{"compound": "SrCaMg4Al2Sn2", "space_group": "Amm2", "method": "HSE06 hybrid DFT", "formation energy [eV/atom]": -0.33}
{"compound": "trigonal B₂NP", "space_group": "P3m1, #156", "method": "HSE06 hybrid DFT", "formation energy [eV/atom]": -0.30}
{"compound": "orthorhombic GaAg₄Y₂Si₃", "space_group": "Amm2, #38", "method": "DFT-LDA", "remark": "doubtful: it includes the strain energy of another functional's geometry", "formation energy [eV/atom]": -0.48}
{"compound": "SrAlF6", "space_group": "Fm-3m", "method": "HSE06 hybrid DFT", "formation energy [eV/atom]": -3.15}
{"compound": "hexagonal Hf₃WTe₈", "space_group": "P-6m2, #187", "method": "r2SCAN-L", "remark": "doubtful: it includes the strain energy of another functional's geometry", "formation energy [eV/atom]": -0.59}
{"compound": "TaNb2IrNi2", "space_group": "I4/mmm", "method": "GGA-PBEsol", "formation energy [eV/atom]": -0.28}
{"compound": "CaYAuTe3", "space_group": "Cmcm", "method": "GGA-PBEsol", "formation energy [eV/atom]": -1.14}
{"compound": "monoclinic GaInZnTe₂Se₂", "space_group": "C2, #5", "method": "GGA-PBEsol", "formation energy [eV/atom]": -0.43}
{"compound": "tetragonal IrBa₂H₅", "space_group": "I4mm, #107", "method": "PET-OMAD-S (machine-learned potential)", "formation energy [eV/atom]": -0.59}
{"compound": "tetragonal SnCd₂SiSb₄", "space_group": "I-42m, #121", "method": "SG4", "formation energy [eV/atom]": 0.12}
{"compound": "orthorhombic AlGaB₂P₄", "space_group": "Amm2, #38", "method": "r2SCAN meta-GGA", "formation energy [eV/atom]": -0.31}
{"compound": "Cd2Zn2SeTe3", "space_group": "Cm", "method": "PET-MAD-S 1.6 (machine-learned potential)", "formation energy [eV/atom]": -0.62}
{"compound": "Au2Ge2BiSb", "space_group": "Pm", "method": "GGA-PBEsol", "formation energy [eV/atom]": 0.03}
{"compound": "orthorhombic Cu₂SiSe₃", "space_group": "Cmc2₁, #36", "method": "MS2", "remark": "doubtful: it includes the strain energy of another functional's geometry", "formation energy [eV/atom]": -0.22}
{"compound": "tetragonal InZn₃Sr", "space_group": "I4mm, #107", "method": "GGA-PBEsol", "formation energy [eV/atom]": -0.23}
{"compound": "cubic zirconium monogermanide", "space_group": "Fm-3m, #225", "method": "MS2", "formation energy [eV/atom]": -0.83}
{"compound": "cubic OsTaLiGe", "space_group": "F-43m, #216", "method": "MS0", "formation energy [eV/atom]": -0.39}
{"compound": "trigonal Ni₂AuPtSi₂", "space_group": "P3m1, #156", "method": "PET-OMat-S (machine-learned potential)", "formation energy [eV/atom]": -0.31}
{"compound": "orthorhombic aluminium tetraoxycarbide", "space_group": "Cmc2₁, #36", "measured": "formation enthalpy = -2303 kJ/mol (powder, 298.15 K, vapour pressure measurements)", "method": "HSE06 hybrid DFT", "formation energy [eV/atom]": -2.40}
{"compound": "WAu4", "space_group": "R-3m", "method": "PET-OMat-S (machine-learned potential)", "formation energy [eV/atom]": 0.16}
{"compound": "monoclinic GaInAs₂", "space_group": "Cm, #8", "method": "MACE-MPA-0 (machine-learned potential)", "formation energy [eV/atom]": -0.28}
{"compound": "tetragonal Ga₆RhLa", "space_group": "P4/mmm, #123", "method": "PET-OMAD-S (machine-learned potential)", "formation energy [eV/atom]": -0.51}
{"compound": "CdGa4Bi4O", "space_group": "R3m", "method": "r2SCAN meta-GGA", "formation energy [eV/atom]": -0.19}
{"compound": "monoclinic Ti₃ZrHf₂N₆", "space_group": "C2/m, #12", "method": "SCAN+rVV10", "formation energy [eV/atom]": -2.01}